| Compound | Space group | System | Theory | Remark | Result | experimental value |
|---|---|---|---|---|---|---|
| B2 CoFe | Pm-3m | - | r2SCAN+rVV10 | - | net spin moment 2.41 Bohr magnetons per atom | saturation moment per atom 2.35 μB (CsCl type (B2), atomically ordered) |
| Mn2HgSi | Pmmm | on the lattice of Mn2HgGe | DFT (PBEsol) | - | net spin moment 1.39 Bohr magnetons per atom | - |
| cubic lead(II) titanate | - | started as Pm-3m | DFT (PBEsol) | - | cell volume per atom 12.1 Å³/atom | PbTiO3 (P4mm): volume 12.62 Å³/atom (298 K, diffraction) |
| HgMg5O6 | P2/m, #10 | - | MACE-MPA-0 (machine-learned potential) | - | K0 139 GPa | - |
| Pb6S5Te | P3m1, #156 | - | MACE-MPA-0 (machine-learned potential) | - | elastic stiffness coefficient c11 37.21 GPa; elastic stiffness coefficient c12 40.10 GPa; elastic stiffness coefficient c13 17.57 GPa; elastic stiffness coefficient c33 45.70 GPa; elastic stiffness coefficient c44 7.56 GPa | - |
| V2Pb2Te5 | P-3m1, #164 | - | rVV10 | - | cell volume per atom 30.4 Å³/atom | - |
| MgAuP | Pnma | - | MACE-MPA-0 (machine-learned potential) | without LO-TO splitting | maximum zone-center phonon frequency (no LO-TO splitting) 287 cm^-1 | - |
| BaMnSb2 | I4/mmm | - | DFT (PBE) | not the ground state | lattice parameter a 4.488 angstrom; c lattice constant 24.55 angstrom; mass per unit volume 5.854 g/cm^3; average nearest-neighbour interatomic distance 3.065 angstrom | a = 4.53, c = 24.34 Å (D023) |